LC-ωPBE gives MgZrN2 (magnesium zirconium nitride) in R-3m (+1% biaxial strain in the (0001) plane) a computed bandgap energy of 6.97 eV.
r²SCAN gives chalcopyrite CdGeAs2 in I-42d (-3% uniaxial strain along [110]) a computed bandgap energy of 0.23 eV. Measurements on unstrained CdGeAs2 (I-42d) find a band gap of 0.57 eV.
HSE06 gives CdGaAsSe in R3m a computed bandgap energy of 0.94 eV.
r²SCAN gives Be3CdZn3S7 (beryllium cadmium zinc sulfide) in R3m a computed bandgap energy of 2.39 eV.